At the r2SCAN meta-GGA level, the neutral N vacancy (3-fold site) in Zn3LaN3 (P63/mmc) (42-atom host supercell) shows a largest on-site spin moment of 0.140 Bohr magnetons. At the DFT (PBEsol) level, Na substituting for Sn in stannite Cu2CdSnS4 (I-42m) (1 in 4) shows a largest on-site spin moment of 0.052 Bohr magnetons. At the rVV10 level, a two-dimensional crystal of FeYF6 (C2/m) (1 ML) shows a largest on-site spin moment of 4.059 Bohr magnetons. According to r2SCAN meta-GGA, PrC3O6H3 (R3m) has a largest on-site spin moment of 1.936 Bohr magnetons. At the DFT (PBEsol) level, CrMgRbF6 (P312) shows a largest on-site spin moment of 2.507 Bohr magnetons. At the HISS level, CoSr2O2Br2 (I4/mmm) shows a largest on-site spin moment of 2.660 Bohr magnetons. According to rVV10, N substituting for S in SrTlSCl (R3m) (1 in 7) (remark: doubtful: differences from other cells or methods may come from unequal k-meshes, smearings or other settings) has a largest on-site spin moment of 0.728 Bohr magnetons. At the HSE03 level, PbFeO3 (R-3) (remark: doubtful: the run may have ended in a false, metastable or unconverged electronic or spin state) shows a largest on-site spin moment of 2.106 Bohr magnetons. Experiment gives PbFeO3 (charge-ordered orthorhombic perovskite superstructure, Cmcm) an ordered moment of 3.8 μB (for Fe, 2 K, neutron powder diffraction).